Simulation summary

Within GGA-PBE, hcp ruthenium metal (0001) (4.3 Å thick film) is found to have a density of states within about 0.2 eV of the Fermi level of 1.419 states/eV per atom.
V_{Si}× in zirconium beryllium silicide ZrBeSi [P6_3/mmc, #194] (periodic cell with 24 atoms) was studied in GGA-PBEsol, where its mean outward shift of the defect site's first shell of neighbours equals -0.113 Å and its largest shift of a host atom equals 0.113 Å.
rhodium monoboride (10-10) [P6_3/mmc, #194] (8.7 Å thick film) was studied in GGA-PBEsol, where its work function equals 4.4 eV.
L12 Fe3Ge was studied in MACE-MPA-0 (machine-learned potential), where its volume equals 12 Å³ per atom. In experiments on Fe3Ge (P63/mmc), the volume is 12.21 Å³/atom (diffraction).
Within GGA-PBEsol, intermetallic PdAuSn8 [C222, #21] is found to have a volume of 24 Å³ per atom.
V_{Cr}× in a sheet of chromium silicon telluride (periodic cell with 30 atoms) was studied in GGA-PBEsol (remark: doubtful: the moment doesn't fit the electron count, so bands are partly filled on this k-mesh), where its net spin moment of the cell equals 13 μB and its largest spin moment on one atom equals 2.783 μB.
Ta2O5 [Pmmn] was studied in GGA-PBE, where its volume equals 14 Å³ per atom. When Ta2O5 (Pmmm) is measured, the volume is 12.73 Å³/atom (diffraction).
A 2D sheet of HfSeTe [P3m1, #156] (2-layer-thick film) was studied in vdW-DF-C09 (remark: doubtful), where its work function equals 5.0 eV.
Within LDA, ordered GaTe0.5Se0.5 [Cm, #8] is found to have a density of states within about 0.2 eV of the Fermi level of 0.022 states/eV per atom.
Within LAK, a neutral Ni-on-B antisite in LaNi2B2C [I4/mmm] (30-atom cell, from the pure elements) (remark: doubtful: it includes the strain energy of another functional's geometry) is found to have a formation energy of 2.4 eV.
W substituting for Re in ThReB4 [Cmmm] (1 in 4) was studied in LDA, where its density of states within about 0.4 eV of the Fermi level equals 0.313 states/eV per atom.
A (010)-oriented surface of zirconium titanium nitride ZrTi2N3 [Immm, #71] (8.8 Å thick film) was studied in GGA-PBE, where its mean distance to the nearest neighbour equals 2.096 Å, its distance between the film's outermost nuclei equals 6.643 Å and its shortest distance between two atoms equals 2.023 Å.
V_{Ge}× in ordered Si0.5Ge0.5 [C2/c, #15] (supercell of 64 atoms, under silicon-rich conditions) was studied in PET-OMat-S (machine-learned potential), where its formation energy equals 3.1 eV.
Within r²SCAN, TaWAs2 [Pmm2] is found to have a density of states within about 0.4 eV of the Fermi level of 0.377 states/eV per atom.
Within MS2, a sheet of Pt2SSe2Te [P3m1] (3 layers) is found to have a computed band gap of 0.0 eV.
Within GGA-PBEsol, Sn3S2Se [P-3m1, #164] is found to have a lattice constant a of 4.116 Å and a lattice constant c of 10.04 Å.
Within r2SCAN+D3(BJ), m-hafnia is found to have a computed widest gap near the Fermi level of 4.540 eV and a computed gap between filled and empty levels of 4.540 eV. In the lab, it shows a band gap of 6.0 eV (monoclinic, approximate).
A (11-20)-oriented surface of beryllium palladium fluoride BePdF6 [R-3, #148] (7.2 Å thick film) was studied in LDA (remark: doubtful: it includes the strain energy of another functional's geometry), where its surface energy equals 0.7 J/m².
A neutral O vacancy (4-fold site) in CdZnSn2O6 [R3] (40-atom cell) was studied in GGA-PBEsol, where its mean outward shift of the defect site's first shell of neighbours equals -0.055 Å and its largest shift of a host atom equals 0.275 Å.
The (101) surface of BaMn2P2 [I4/mmm] (10.8 Å film) was studied in GGA-PBEsol, where its density of states within about 0.2 eV of the Fermi level equals 0.694 states/eV per atom, its spin polarisation near the Fermi level equals -40.94 % and its largest spin moment on one atom equals 2.791 μB.
Within RPBE, dititanium nitride [I4_1/amd, #141] is found to have a density of states within about 0.2 eV of the Fermi level of 0.410 states/eV per atom.
A sheet of SiSSe [P3m1] (2 layers) was studied in optB86b-vdW, where its computed band gap equals 0.5 eV.
Within optB88-vdW, intermetallic PdAu [P-6m2, #187] (remark: doubtful: it includes the strain energy of another functional's geometry) is found to have a formation energy of 0.0 eV per atom.
Within WC, the (11-20) surface of ScVC2 [R-3m] (4.6 Å film) is found to have a density of states within about 0.2 eV of the Fermi level of 0.582 states/eV per atom.